Crystal & Symmetry & System & Functional & Remark & Result & lab value \\
\hline
AsTe & Fm-3m & biaxial ε∥ = -1%, (001) plane & SevenNet-l3i5 (machine-learned potential) & - & V/N 26 Å^3/atom & - \\
ordered Zr0.5Ti0.5Ge0.5Si1.5 & C2 & - & DFT-PBEsol & - & N(E) within ~0.2 eV of EF 0.342 states/eV per atom & - \\
Zn2STe & P-4m2 & - & DFT-PBE & - & V/N 25 Å^3/atom & - \\
HfVS4 & - & isolated sheet & DFT-PBEsol & - & E_form -1.2 eV/atom & - \\
In2GaP2As & Imm2 & - & DFT (r2SCAN) & - & lowest optical-branch frequency at the BZ center (negative for an imaginary mode) 69.73 cm-1 & - \\
TiSiO4 & C2 & +2% biaxial strain in the (001) plane & DFT-PBEsol & - & longest O–neighbour distance in the first coordination sphere 1.815 angstrom; out-of-plane strain ε⊥ for the (001) orientation -2.173 % & - \\
merenskyite (palladium ditelluride) & - & - & PET-OMAD-S (machine-learned potential) & without LO-TO splitting & maximum zone-center phonon frequency (no LO-TO splitting) 179 cm-1 & - \\
lanthanum platinum bismuthide & F-43m & fixed LuPtBi cell & DFT-PBE & - & mean nearest-neighbour distance 2.893 angstrom; average La-site bond length (4 nearest neighbors) 2.893 angstrom & - \\
rutile-type ruthenium(IV) oxide & - & +1% [001] uniaxial strain, lateral dimensions fixed & GFN1-xTB (tight binding) & - & lowest optical-branch frequency at the BZ center (negative for an imaginary mode) 144.1 cm-1 & - \\
VOCl & - & sheet, +2.4% biaxial strain in its plane & DFT-PBEsol & - & N(E) within ~0.2 eV of EF 0.763 states/eV per atom; spin polarization near the Fermi level 99.55 %; maximum local spin moment 1.856 μB; mean in-plane stress (σxx + σyy)/2 (negative in compression) 3.717 N/m & - \\
TaPtS4 & P2/m & - & PBE+D3(BJ) & - & lattice parameter a 5.486 angstrom; unit cell dimension b 3.495 angstrom; lattice parameter c 5.973 angstrom; mass density 7.311 g/cm³; mean nearest-neighbour distance 2.425 angstrom; cell angle beta (conventional cell) 90.49 degrees & - \\
ordered InSe0.5S0.5 & R3m & - & PBE+D3 & - & E_form -0.6 eV/atom & - \\
cesium hexafluorostannate & Fm-3m & - & DFT (r2SCAN) & - & electron effective mass m* 0.69 m₀ & - \\
bismuth-I & - & - & PW91 & - & V/N 37 Å^3/atom & volume = 35.38 Å³/atom (diffraction) \\
ordered CdTe0.75Se0.25 & P-43m & shear strain of +3.6% between the [001] and [110] directions & DFT-PBEsol & - & mean nearest-neighbour distance 2.716 angstrom; minimum first-shell distance around Cd 2.667 angstrom; longest Cd–neighbour distance in the first coordination sphere 2.813 angstrom & - \\
SiC & P-6m2 & - & DFT-PBE & - & N(E) within ~0.2 eV of EF 0.277 states/eV per atom; ⟨vF⟩ 10.92 10⁵ m/s & - \\
ordered Cd0.75Zn0.25S0.75Se0.25 & Ima2 & - & DFT-PBEsol & - & harmonic average of the effective mass of holes over crystal directions 0.278 m₀; energy relative to the R3m ordering 0.946 meV atom⁻¹ & - \\
HfNbO4 & R-3m & [0001] axis strained uniaxially by +1.2% & DFT-PBE & - & computed band gap 0.0 eV & - \\
Sc3In2N5 & I4/mmm & - & DFT (r2SCAN) & without LO-TO splitting & maximum zone-center phonon frequency (no LO-TO splitting) 631 cm-1 & - \\
ZrSnHf2Si2O12 & C2 & - & DFT (LDA) & doubtful & harmonic average of the effective mass of holes over crystal directions 3.106 m₀ & - \\
GdAgSSe & I41md & - & SevenNet-l3i5 (machine-learned potential) & without LO-TO splitting & maximum zone-center phonon frequency (no LO-TO splitting) 257 cm-1 & - \\
ordered Mg0.25Zn0.75O & Pm & - & DFT (LDA) & - & electron effective mass m* 0.20 m₀ & - \\
GeSb2SeTe3 & R3m & - & rev-vdW-DF2 & - & lattice parameter a 4.223 angstrom; lattice parameter c 40.47 angstrom; mass density 6.200 g/cm³; mean nearest-neighbour distance 2.936 angstrom & - \\
ordered Mg0.75Cd0.25F2 & Pmmm & - & SevenNet-l3i5+D3(BJ) (machine-learned potential) & - & V/N 12 Å^3/atom & - \\
sodium iodide & Fm-3m & [111] axis strained uniaxially by -4.5% & DFT (r2SCAN) & - & electron effective mass m* 0.28 m₀ & - \\
ordered MoSSe0.25Te0.75 & Pm & - & r2SCAN+D3(BJ) & - & V/N 21 Å^3/atom & - \\
ordered Ga0.5Al0.5P & Cm & +2.4% [010] uniaxial strain, lateral dimensions fixed & PBEsol+D3 & doubtful & electron effective mass m* 0.33 m₀ & - \\
CsCl-type rubidium bromide & - & - & DFT-PBE & without LO-TO splitting & maximum zone-center phonon frequency (no LO-TO splitting) 62 cm-1 & RbBr (Fm-3m): highest zone-centre phonon = 88 cm⁻¹ (film, far-infrared transmission) \\
gold dioxide & Cmcm & - & DFT (LDA) & doubtful: it relaxed to a cell whose proportions differ from the given one's by over 8% & V/N 12 Å^3/atom & - \\
CrFeCo2N4 & Cm & biaxial ε∥ = -0.5%, (001) plane & DFT-PBEsol & - & N(E) within ~0.2 eV of EF 0.701 states/eV per atom; energy relative to the unstrained structure 0.422 meV atom⁻¹; avg. in-plane stress (+ = tension) -1.204 GPa & - \\
carbon & - & isolated sheet, in-plane εxx = εyy = +1.2% & DFT-PBE & - & computed band gap 0.0 eV & - \\
BiFeO3 & R3c & -1% biaxial strain in the (0001) plane & PET-OMat-S (machine-learned potential) & not the ground state & energy relative to the unstrained structure 2.368 meV atom⁻¹; avg. in-plane stress (+ = tension) -2.961 GPa & - \\